## Rb2VI3F (#71)
DFT-r2SCAN results
cell volume per atom: 34.1 Å³ per atom

## Li2AgSn (#225)
DFT-r2SCAN results
ρ_calc: 5.859 g/cm^3
nearest-neighbor distance averaged over all atoms: 2.808 angstrom
lattice parameter a: 6.484 angstrom
average of the 8 shortest interatomic distances from the Li site: 2.808 angstrom
measured: a = 6.565 Å (diffraction)

## Y3PtNi2 (#123)
DFT-PBEsol results
electronic density of states near the Fermi level (within about 0.2 eV): 0.634 states/eV per atom

## V3IrGeSi3 (#146), lattice parameters set to Co3IrGeSi3 values
DFT-PBEsol results
minimum optical phonon frequency ω_min at the Γ point (imaginary modes negative): 145.0 cm-1

## Ba2ScZrO6 (#225)
HISS results
electronic density of states near the Fermi level (within about 0.2 eV): 0.501 states/eV per atom

## Rb2RuClBr5 (#107)
DFT-r2SCAN results
formation energy per atom: -1.33 eV atom⁻¹

## BeZn2HgTe4 (P-42m)
DFT-PBEsol results
elastic stiffness c13: 39.91 GPa
elastic stiffness c33: 69.90 GPa
elastic stiffness c44: 30.19 GPa
Hill-averaged Poisson ratio: 0.301
polycrystalline P-wave velocity: 3.573 km s⁻¹
transverse sound velocity v_t of the polycrystalline aggregate: 1.907 km s⁻¹

## Cd2Pb2STe3 (P3m1)
AM05 results
remark: doubtful: it includes the strain energy of another functional's geometry
formation energy per atom: -0.32 eV atom⁻¹

## AgAlSnS4 (#82)
r2SCAN+rVV10 results
cell volume per atom: 23.6 Å³ per atom

## CdMg2O3 (#156)
MACE-MPA-0 (machine-learned potential) results
remark: without LO-TO splitting
highest-frequency Γ mode without LO–TO splitting: 579 cm-1

## TaMoPt2 (#65)
PBEsol+DMFT results
largest long-lived d-shell local moment in the paramagnetic state: 0.161 μ_B
largest instantaneous d-electron local moment: 1.761 μ_B
quasiparticle mass enhancement factor m*/m_b: 1.081

## LaGaF6 (#225)
DFT-PBEsol results
remark: doubtful
directionally averaged hole effective mass (harmonic mean): 5.650 m₀

## SrPtH2 (#166)
PET-MAD-S 1.6 (machine-learned potential) results
minimum optical phonon frequency ω_min at the Γ point (imaginary modes negative): 86.77 cm-1

## NaInSnF6 (#149)
GW (G0W0 from HSE06) results
calculated band gap: 6.60 eV

## Cd3HgSb4AsP3 (Cm)
DFT-r2SCAN results
electronic density of states near the Fermi level (within about 0.4 eV): 0.367 states/eV per atom
Γ-point frequency of the computational cell's topmost phonon branch: 249.6 cm-1
formation energy referenced to the R3m phases of Cd3HgSb4As4 and Cd3HgSb4P4: 2.767 meV/atom

## Cs3La3Te2S4 (#1)
MACE-MPA-0 (machine-learned potential) results
bulk elastic modulus: 27 GPa